DFT results

According to r2SCAN+rVV10, orthorhombic PSi (T = 300 K) has an a-axis lattice thermal conductivity of 92 W m⁻¹ K⁻¹, a κL,b of 30 W m⁻¹ K⁻¹ and a lattice thermal conductivity κl in the c direction of 3.1 W m⁻¹ K⁻¹.
According to r2SCAN+rVV10, orthorhombic CaP4Sr2 in Fdd2 (T = 300 K) has a lattice thermal conductivity κL of 2.3 W m⁻¹ K⁻¹, a kL (no isotope scattering) of 2.3 W m⁻¹ K⁻¹, a κph with boundary scattering for 100 nm grains of 1.5 W m⁻¹ K⁻¹, a lattice component of thermal diffusivity of 1.5 mm²/s, a CV of 1.54 MJ/(m³ K) and a mode-heat-capacity-weighted average anharmonic linewidth as a percentage of frequency of 2.5.
At the r2SCAN+rVV10 level, rhombohedral Ge2SeTe in R3m (T = 300 K) shows an a-axis lattice thermal conductivity of 4.0 W m⁻¹ K⁻¹, a κL,b of 4.0 W m⁻¹ K⁻¹ and a lattice thermal conductivity κl in the c direction of 0.68 W m⁻¹ K⁻¹. In the lab, Ge2SeTe (alloy, R3m) shows a thermal conductivity of 1 W/(m K) (300 K, less the electrons' part).
According to r2SCAN+U, MnGa4O8 in C2/m (at 300 K) has an a-axis lattice thermal conductivity of 10 W m⁻¹ K⁻¹, a κL,b of 27 W m⁻¹ K⁻¹ and a lattice thermal conductivity κl in the c direction of 15 W m⁻¹ K⁻¹.
According to r2SCAN+U, BiMg2FeO6 in R3 (at 600 K) has an a-axis lattice thermal conductivity of 4.0 W m⁻¹ K⁻¹, a κL,b of 4.0 W m⁻¹ K⁻¹ and a lattice thermal conductivity κl in the c direction of 4.2 W m⁻¹ K⁻¹.
According to r2SCAN+rVV10, tetragonal CaHI in P4/nmm (T = 600 K) has a lattice thermal conductivity κL of 1.7 W m⁻¹ K⁻¹, a kL (no isotope scattering) of 1.7 W m⁻¹ K⁻¹, a κph with boundary scattering for 100 nm grains of 1.4 W m⁻¹ K⁻¹, a lattice component of thermal diffusivity of 1.1 mm²/s, a CV of 1.57 MJ/(m³ K) and a mode-heat-capacity-weighted average anharmonic linewidth as a percentage of frequency of 7.9.
According to DFT-r2SCAN, HP-clinoenstatite MgO3Si (T = 300 K) has a lattice thermal conductivity κL of 12 W m⁻¹ K⁻¹, a kL (no isotope scattering) of 13 W m⁻¹ K⁻¹, a κph with boundary scattering for 100 nm grains of 8.3 W m⁻¹ K⁻¹, a lattice component of thermal diffusivity of 4.7 mm²/s, a CV of 2.64 MJ/(m³ K) and a mode-heat-capacity-weighted average anharmonic linewidth as a percentage of frequency of 0.97. In experiments on MgO3Si (enstatite, Pbca), the thermal conductivity is 4.47 W/(m K) (293 K).
According to r2SCAN+rVV10, rhombohedral Ba4CaTe5 in R-3m (T = 600 K) has an a-axis lattice thermal conductivity of 1.8 W m⁻¹ K⁻¹, a κL,b of 1.8 W m⁻¹ K⁻¹ and a lattice thermal conductivity κl in the c direction of 1.9 W m⁻¹ K⁻¹.
According to r2SCAN+U, orthorhombic CrLa2O7Sb in Imma (T = 300 K) has an a-axis lattice thermal conductivity of 3.9 W m⁻¹ K⁻¹, a κL,b of 4.5 W m⁻¹ K⁻¹ and a lattice thermal conductivity κl in the c direction of 4.4 W m⁻¹ K⁻¹.
According to DFT-r2SCAN, monoclinic K3O8P2Tb in P2_1/m (T = 600 K) has an a-axis lattice thermal conductivity of 0.73 W m⁻¹ K⁻¹, a κL,b of 1.0 W m⁻¹ K⁻¹ and a lattice thermal conductivity κl in the c direction of 0.93 W m⁻¹ K⁻¹.
According to r2SCAN+rVV10, orthorhombic Ge2SSe in Pmc2_1 (T = 600 K) has a lattice thermal conductivity κL of 2.3 W m⁻¹ K⁻¹, a kL (no isotope scattering) of 2.3 W m⁻¹ K⁻¹, a κph with boundary scattering for 100 nm grains of 1.9 W m⁻¹ K⁻¹, a lattice component of thermal diffusivity of 1.3 mm²/s, a CV of 1.82 MJ/(m³ K) and a mode-heat-capacity-weighted average anharmonic linewidth as a percentage of frequency of 3.0.
According to DFT-r2SCAN, FePt3O8 in P63mc (at 300 K) has an a-axis lattice thermal conductivity of 24 W m⁻¹ K⁻¹, a κL,b of 24 W m⁻¹ K⁻¹ and a lattice thermal conductivity κl in the c direction of 9.2 W m⁻¹ K⁻¹.
According to r2SCAN+rVV10, orthorhombic S7Sb2Ta2 in Imm2 (T = 300 K) has an a-axis lattice thermal conductivity of 6.7 W m⁻¹ K⁻¹, a κL,b of 1.9 W m⁻¹ K⁻¹ and a lattice thermal conductivity κl in the c direction of 0.91 W m⁻¹ K⁻¹.
At the r2SCAN+rVV10 level, PbSe in Cm (at 300 K) shows a lattice thermal conductivity κL of 0.83 W m⁻¹ K⁻¹, a kL (no isotope scattering) of 0.83 W m⁻¹ K⁻¹, a κph with boundary scattering for 100 nm grains of 0.68 W m⁻¹ K⁻¹, a lattice component of thermal diffusivity of 0.60 mm²/s, a CV of 1.37 MJ/(m³ K) and a mode-heat-capacity-weighted average anharmonic linewidth as a percentage of frequency of 3.2. In experiments on PbSe (Fm-3m), the thermal conductivity is 0.017 W/(cm K) (298 K, lattice part).
At the DFT-r2SCAN level, Ag2Cr2SnS6 in C2/m (at 600 K) shows an a-axis lattice thermal conductivity of 2.3 W m⁻¹ K⁻¹, a κL,b of 2.2 W m⁻¹ K⁻¹ and a lattice thermal conductivity κl in the c direction of 3.0 W m⁻¹ K⁻¹.
According to r2SCAN+U, rhodonite (MnO3Si) in P-1 (T = 600 K) has a lattice thermal conductivity κL of 1.6 W m⁻¹ K⁻¹, a kL (no isotope scattering) of 1.6 W m⁻¹ K⁻¹, a κph with boundary scattering for 100 nm grains of 1.5 W m⁻¹ K⁻¹, a lattice component of thermal diffusivity of 0.51 mm²/s, a CV of 3.13 MJ/(m³ K) and a mode-heat-capacity-weighted average anharmonic linewidth as a percentage of frequency of 6.1.
At the DFT-r2SCAN level, FeAsP in Pmn21 (at 300 K) shows an a-axis lattice thermal conductivity of 50 W m⁻¹ K⁻¹, a κL,b of 36 W m⁻¹ K⁻¹ and a lattice thermal conductivity κl in the c direction of 40 W m⁻¹ K⁻¹.
At the DFT-r2SCAN level, rhombohedral MoO6Te in R-3 (T = 600 K) shows a lattice thermal conductivity κL of 9.5 W m⁻¹ K⁻¹, a kL (no isotope scattering) of 9.5 W m⁻¹ K⁻¹, a κph with boundary scattering for 100 nm grains of 7.6 W m⁻¹ K⁻¹, a lattice component of thermal diffusivity of 3.0 mm²/s, a CV of 3.12 MJ/(m³ K) and a mode-heat-capacity-weighted average anharmonic linewidth as a percentage of frequency of 4.1.
At the r2SCAN+rVV10 level, orthorhombic Br4Na2Zn in Pnma (T = 300 K) shows a lattice thermal conductivity κL of 0.74 W m⁻¹ K⁻¹, a kL (no isotope scattering) of 0.74 W m⁻¹ K⁻¹, a κph with boundary scattering for 100 nm grains of 0.63 W m⁻¹ K⁻¹, a lattice component of thermal diffusivity of 0.53 mm²/s, a CV of 1.40 MJ/(m³ K) and a mode-heat-capacity-weighted average anharmonic linewidth as a percentage of frequency of 6.1.
At the r2SCAN+U level, BaMn3(PO4)3 in Imma (at 600 K) shows a lattice thermal conductivity κL of 1.8 W m⁻¹ K⁻¹, a kL (no isotope scattering) of 1.8 W m⁻¹ K⁻¹, a κph with boundary scattering for 100 nm grains of 1.6 W m⁻¹ K⁻¹, a lattice component of thermal diffusivity of 0.64 mm²/s, a CV of 2.83 MJ/(m³ K) and a mode-heat-capacity-weighted average anharmonic linewidth as a percentage of frequency of 4.1.
At the DFT-r2SCAN level, monoclinic CaCuO7P2 in P2_1/c (T = 600 K) shows an a-axis lattice thermal conductivity of 1.4 W m⁻¹ K⁻¹, a κL,b of 2.1 W m⁻¹ K⁻¹ and a lattice thermal conductivity κl in the c direction of 1.8 W m⁻¹ K⁻¹.
At the DFT-r2SCAN level, tetragonal GeSi2Sn in I-42d (T = 600 K) shows a lattice thermal conductivity κL of 25 W m⁻¹ K⁻¹, a kL (no isotope scattering) of 28 W m⁻¹ K⁻¹, a κph with boundary scattering for 100 nm grains of 9.3 W m⁻¹ K⁻¹, a lattice component of thermal diffusivity of 15 mm²/s, a CV of 1.66 MJ/(m³ K) and a mode-heat-capacity-weighted average anharmonic linewidth as a percentage of frequency of 0.51.
At the DFT-r2SCAN level, monoclinic Cr5CsS8 in C2/m (T = 600 K) shows an a-axis lattice thermal conductivity of 2.1 W m⁻¹ K⁻¹, a κL,b of 6.2 W m⁻¹ K⁻¹ and a lattice thermal conductivity κl in the c direction of 1.8 W m⁻¹ K⁻¹.
At the r2SCAN+U level, CoGaTeO6 in P42nm (at 600 K) shows a lattice thermal conductivity κL of 13 W m⁻¹ K⁻¹, a kL (no isotope scattering) of 13 W m⁻¹ K⁻¹, a κph with boundary scattering for 100 nm grains of 8.6 W m⁻¹ K⁻¹, a lattice component of thermal diffusivity of 3.5 mm²/s, a CV of 3.74 MJ/(m³ K) and a mode-heat-capacity-weighted average anharmonic linewidth as a percentage of frequency of 1.7.